Computed values

Compound & Space group & lab value & Method & Incompressibility [GPa] \\
\hline
orthorhombic magnesium antimonide (Mg$_3$Sb$_2$) & Fdd2, #43 & Mg3Sb2 (P-3m1): bulk modulus 36.4 GPa (resonant ultrasound spectroscopy) & r2SCAN meta-GGA & 42 \\
CaIrO3 & Cmcm & bulk modulus 181 GPa (single crystal, single-crystal compression to 8 GPa) & r2SCAN meta-GGA & 180 \\
tetragonal Ag$_2$CdO$_4$Si & I-4, #82 & - & r2SCAN meta-GGA & 102 \\
rhombohedral B$_4$MgN$_2$Sc$_2$Ti & R3m, #160 & - & r2SCAN meta-GGA & 194 \\
Be2WSiN4 & R3m & - & r2SCAN meta-GGA & 256 \\
monoclinic Cs$_2$GaTe$_4$Tl & C2/c, #15 & - & r2SCAN meta-GGA & 16 \\
VOF & I4/m & - & r2SCAN+U & 98 \\
Cs2TeSeS & Cc & - & r2SCAN+rVV10 & 16 \\
tetragonal N$_2$ScZr & P4/nmm, #129 & - & r2SCAN meta-GGA & 240 \\
hexagonal O$_9$Os$_3$Tl & P6/mmm, #191 & - & r2SCAN+rVV10 & 204 \\
trigonal O$_{13}$Si$_2$W$_3$ & P31m, #157 & - & r2SCAN+U & 77 \\
Sc12Ti5N18 & P-1 & - & r2SCAN meta-GGA & 216 \\
hexagonal Ge$_3$Mn$_3$Mo$_2$ & P6$_3$/mcm, #193 & - & r2SCAN meta-GGA & 145 \\
hexagonal HfP$_5$Sc$_4$ & P6$_3$/mmc, #194 & - & r2SCAN meta-GGA & 111 \\
tetragonal MoTi₄CN₄ & I4/mmm & - & DFT (PBEsol) & 312 \\
Y2ScCS2 & P63/mmc & - & r2SCAN meta-GGA & 105 \\
Ba3O & P63/mcm & - & r2SCAN+rVV10 & 16 \\
monoclinic GeTe$_2$Tl & P2$_1$/c, #14 & - & r2SCAN+rVV10 & 19 \\
Cu2Ta3NbO11 & Cc & - & r2SCAN+U & 182 \\
tetragonal indium monotelluride & I4/mcm, #140 & bulk modulus 28.7 GPa (high-pressure diffraction) & r2SCAN+rVV10 & 25 \\
trigonal Fe$_2$K$_3$O$_{18}$ScSe$_6$ & P-31m, #162 & - & r2SCAN meta-GGA & 46 \\
rhombohedral CoNiSb$_2$YZr & R3m, #160 & - & r2SCAN meta-GGA & 117 \\
orthorhombic AlB$_2$ReTc & Cmcm, #63 & - & r2SCAN meta-GGA & 289 \\
tetragonal Al$_2$Co$_4$HfMn & P4/mmm, #123 & - & r2SCAN meta-GGA & 186 \\
Y3Zn2Al2Si4 & P63/mmc & - & r2SCAN meta-GGA & 89 \\
rock-salt InAs & Fm-3m & bulk modulus 40.6 GPa (rock-salt, high-pressure phase, extrapolated to zero pressure, EDXD) & r2SCAN meta-GGA & 72 \\
TaMo3 & Fm-3m & - & r2SCAN meta-GGA & 258 \\
hexagonal B$_8$HfIr$_6$Ta & P-6, #174 & - & r2SCAN meta-GGA & 287 \\
orthorhombic O$_4$PtTi & Cmmm, #65 & - & r2SCAN+U & 254 \\
monoclinic BaIn$_2$O$_4$ & P2$_1$/c, #14 & - & r2SCAN+rVV10 & 132 \\
monoclinic ScSe$_2$ & C2/m, #12 & - & r2SCAN meta-GGA & 44 \\
orthorhombic Al$_2$CdTe$_4$ & Pmm2, #25 & - & r2SCAN+rVV10 & 32 \\